Simulation summary

1T-PdSe2 (space group P-3m1, #164)
functional: TM
volume: 19.7 Å³ per atom
measured: PdSe2 (Pbca): volume 21.20 Å³/atom (diffraction)

Pt6ZnSb (space group P4/mmm), -1.2% biaxial strain in the (001) plane
functional: r2SCAN
volume: 15.5 Å³ per atom